{"formula": "β-anhydrous magnesium chloride", "sg": "#164", "xc": "r2SCAN+D3(BJ)", "volume [Å³/atom]": 21.8, "measured": "volume = 22.68 Å³/atom (diffraction)"}
{"formula": "monoclinic SnPbPBr", "sg": "#10", "xc": "PET-OMAD-S (machine-learned potential)", "volume [Å³/atom]": 27.4}